First-principles data

| compound | symmetry | system | measured | theory | remark | result |
|---|---|---|---|---|---|---|
| Zr3HfO8 | Pmm2, orthorhombic | substitutional yttrium on the zirconium site (site 1 of 2), 1 in 6 | - | PBEsol | - | unit cell dimension a 3.612 Å; lattice constant b 7.244 Å; c-axis length 5.159 Å; mean dopant-site bond length (CN = 4) 2.239 Å; relative variation of the volume per atom 2.094 % |
| delafossite LaCuO2 | R-3m | (11-20) surface, 3.8 Å film | - | HSE06 | - | EA 1.42 eV |
| TiSi | Cmmm, orthorhombic | - | TiSi (Pnma): formation enthalpy = -39.2 kcal/mol (298 K) | WC | doubtful: it includes the strain energy of another functional's geometry | E_form -0.61 eV per atom |
| LaMn2Si2(101) surface | I4/mmm, tetragonal | 11.3 Å film | - | PBE | - | density of states within about 0.2 eV of the Fermi energy 0.772 states/eV per atom; spin polarisation near the Fermi level -14.40 %; largest atomic spin magnetic moment 2.692 Bohr magnetons |
| Ca4In2N | I4_1/amd, tetragonal | neutral indium vacancy, 28-atom cell | - | PBEsol | - | average outward displacement of the defect's nearest neighbors 0.039 Å; maximum change in position of a host atom 0.117 Å |
| L10 PtZn(110) surface | - | 14.2 Å film | - | revPBE | - | density of states within about 0.2 eV of the Fermi energy 0.287 states/eV per atom |
| LiAgS | F-43m, cubic | - | - | PBE | - | unit cell dimension a 6.008 Å; mass density 4.499 g/cm³; average nearest-neighbor distance ⟨dNN⟩ 2.601 Å; mean bond length at the Ag site for 4-fold coordination 2.601 Å |
| K2Ag8Te3Se3 | Pmm2, orthorhombic | - | - | PBEsol | - | density of states within about 0.4 eV of the Fermi energy 0.342 states/eV per atom |
| Nb2S3Se | P3m1, trigonal | - | - | LDA | doubtful | density of states within about 0.4 eV of the Fermi energy 0.691 states/eV per atom |
| WMoO6 | P4mm, tetragonal | substitutional nitrogen on the oxygen site (next to 1 W), 16.7% N | - | HSE06 | - | calculated largest Eg near the Fermi energy 0.215 eV; calculated energy gap between occupied and unoccupied states 0.000 eV; total spin magnetic moment of the cell 1 Bohr magnetons; largest atomic spin magnetic moment 0.544 Bohr magnetons |
| GdFeO3-type BaZrS3(100) surface | - | 7.1 Å film | bulk BaZrS3 (Pnma): band gap = 1.88 eV (powder, diffuse reflectance) | HSE06@PBE | - | calculated energy band gap 2.81 eV |
| Zr2Ti2CN3 | R-3m | H substituting for N (next to 3 Ti and 3 Zr), 1 in 12 | - | LDA | doubtful: it includes the strain energy of another functional's geometry | substitution energy 2.58 eV |
| In2AlP3(100) surface | I-4m2, tetragonal | 4.1 Å film | - | LDA | - | calculated energy band gap 1.69 eV |
| LaN3O6 | R3m | C substituting for N, 16.7% C | - | PBEsol | - | total spin magnetic moment of the cell 1 Bohr magnetons; largest atomic spin magnetic moment 0.158 Bohr magnetons |
| Rb2Cs2Se3S3(010) surface | Cm, monoclinic | 15.9 Å film | - | PBE | - | average nearest-neighbor distance ⟨dNN⟩ 2.722 Å; vertical distance between the film's topmost and bottommost nuclei 15.65 Å; separation of the closest pair of atoms 2.080 Å |
| FeCo2NiB2 | Cm, monoclinic | neutral cobalt on the nickel site, 36-atom cell | - | r²SCAN | - | density of states within about 0.4 eV of the Fermi energy 0.659 states/eV per atom; spin polarisation near the Fermi level -61.48 %; total spin magnetic moment of the cell 33.14 Bohr magnetons; largest atomic spin magnetic moment 2.523 Bohr magnetons |
| wurtzite BN | - | substitutional oxygen on the nitrogen site, under -0.75% of biaxial strain in the (0001) plane, 1 in 18 | - | PBEsol | - | unit cell dimension a 2.523 Å; c-axis length 4.220 Å; mean dopant-site bond length (CN = 4) 1.649 Å; relative variation of the volume per atom 0.263 % |
| Nb6BiSb | Pm-3, cubic | neutral niobium on the bismuth site, 32-atom cell, from the pure elements | - | PBEsol | - | defect formation energy 0.24 eV |
| Sc3GaAl2N6 | P1, triclinic | substitutional indium on the aluminum site (site 1 of 2), 1 in 4 | - | PBEsol | - | unit cell dimension a 3.364 Å; lattice constant b 5.073 Å; c-axis length 9.046 Å; mean dopant-site bond length (CN = 4) 2.134 Å; relative variation of the volume per atom 3.797 % |
| rock-salt ZrC | Fm-3m | (001) surface, 7.0 Å film | ZrC (Fm-3m): work function = 3.9 eV | PBE | - | work function Φ 3.80 eV |
| SnSiGe2 | Cm | - | - | PBE | - | mean bond length at the Sn site for 4-fold coordination 2.658 Å |
| NbSe2 | P6_3/mmc, hexagonal | - | - | optB88-vdW | - | density of states within about 0.2 eV of the Fermi energy 0.870 states/eV per atom |
| YScAlN3 | P3m1, trigonal | - | - | LDA | doubtful: the gap is so narrow that the bands may be inverted | orientationally averaged effective hole mass (harmonic average) 0.421 m_e |
| GeSi2C3 | Cm, monoclinic | - | - | PBEsol | - | density of states within about 0.4 eV of the Fermi energy 0.204 states/eV per atom |
| CaSb2 | - | film, in (010) orientation,, about 9 Å thick | - | HSE03 | - | calculated energy band gap 0.00 eV |
| In4SnPb3 | I-42m, tetragonal | - | - | PBEsol | - | density of states within about 0.4 eV of the Fermi energy 0.548 states/eV per atom |
| Bi2Sb2Se3Te3 | Pm | - | - | PBEsol+D3 | - | calculated lowest direct bandgap 0.180 eV |
| rutile GeO2(100) surface | - | 8.9 Å film | - | PBE+D3 | - | valence band maximum below the vacuum level 8.40 eV |
| MgZnO2 | Pm, monoclinic | - | - | MACE-MPA-0 (machine-learned potential) | - | mean atomic volume 12.3 Å³ per atom |
| Cr2MoWN4 | Fmm2, orthorhombic | - | - | PBE | doubtful | density of states within about 0.4 eV of the Fermi energy 0.668 states/eV per atom; ΔE_mix vs. Pmm2 CrWN2 and Pmm2 CrMoN2 -3.207 meV per atom |
| marcasite-type CuSe2 | - | substitutional sulfur on the selenium site, 6.25% S | - | PBE | - | density of states within about 0.4 eV of the Fermi energy 0.490 states/eV per atom |
| GaP | - | - | volume = 20.24 Å³/atom (diffraction) | PET-OMat-S (machine-learned potential) | - | mean atomic volume 20.9 Å³ per atom |